Formula; Symmetry; System; experiment; Functional; Remark; Result
IrI3 (iridium(III) iodide); #12; -; -; DFT-HSE06; -; calculated smallest direct gap 2.250 eV
PdSiZr; #62; +4.5% (001) biaxial strain; -; HISS; -; "energy relative to the unstrained cell 61.73 meV/atom; mean in-plane stress, positive in tension 12.44 GPa"
AlPtV; #194; same cell size and shape as MnPtAl; -; MACE-MPA-0 (machine-learned potential); -; bulk modulus 136 GPa
HfZrO4 (HZO); #7; -; -; DFT-PBEsol; -; "lattice constant a 5.048 Å; lattice constant b 5.026 Å; lattice constant c 5.231 Å; density 8.351 g/cm³; mean distance to the nearest neighbour 2.060 Å; β of the conventional cell 90.19 °"
Cu2O; Imma; -; Cu2O (Pn-3m): volume 12.96 Å³/atom (diffraction); DFT-r2SCAN; -; volume 13.0 Å³ per atom
Li5PTe; #123; -; -; DFT-PBEsol; -; volume 16.7 Å³ per atom
Hf3Ta3Ti2; #71; -; -; DFT-r2SCAN; -; formation energy 0.18 eV per atom
Ba2Cd4CuIr; #38; -; -; PET-MAD-S 1.6 (machine-learned potential); -; volume 25.6 Å³ per atom
Ag3AlLa2; #69; +6.75% shear deformation between [001] and [010]; -; DFT-HSE06; -; calculated band gap 0.00 eV
CCrFe2Sn; #123; +2% (001) biaxial strain; -; DFT-r2SCAN; -; "density of states within about 0.2 eV of the Fermi level 0.689 states/eV per atom; spin polarisation near the Fermi level -18.20 %; largest spin moment on one atom 2.329 μB"
CdCuNaS2; #156; at a pressure of 4.5 GPa; -; TASK; -; electron effective mass 0.27 electron masses
CoNiRh4Zn6; #139; -; -; MACE-MPA-0 (machine-learned potential); -; "shear modulus (Hill average) 66.09 GPa; Young's modulus (Hill average) 173.2 GPa; elastic constant C11 266.1 GPa; elastic constant C12 58.95 GPa; elastic constant C13 128.6 GPa; elastic constant C33 205.9 GPa"
BrI2NbO; #12; -1% (010) biaxial strain; -; r2SCAN+D3(BJ); -; "lattice constant a 13.99 Å; lattice constant b 3.851 Å; lattice constant c 12.09 Å; density 5.098 g/cm³; mean distance to the nearest neighbour 2.373 Å; shortest distance from Nb to its first shell of neighbours 1.930 Å"
MnPtS3Se; #8; -; -; TASK; -; largest spin moment on one atom 3.583 μB
wolframite-type magnesium molybdate; -; -; -; r2SCAN+rVV10; doubtful; hole mass (harmonic mean over directions) 2.945 m_e
Al3As3Bi2In2; #44; -; -; DFT-r2SCAN; -; "density 5.561 g/cm³; mean distance to the nearest neighbour 2.598 Å; lattice constant a 4.305 Å; lattice constant b 4.306 Å; lattice constant c 30.71 Å; mean distance from the Bi site to its 4 nearest neighbours 2.773 Å"